DFT results

| Formula | Symmetry | Theory | Atomic volume [Å³ per atom] | experiment |
|---|---|---|---|---|
| Ir5ZnAl3Si | C2/m | r²SCAN | 13.3 | - |
| stumpflite (PtSb) | - | r²SCAN-L | 21.4 | volume 20.10 Å³/atom (diffraction) |
| CaCdBe(SO4)F4 | I-4m2 | r²SCAN | 12.1 | - |
| BiSbO4 (bismuth antimonate) | Pnna | HSE06 | 13.4 | BiSbO4 (C2/c): volume 12.86 Å³/atom (293 K, diffraction) |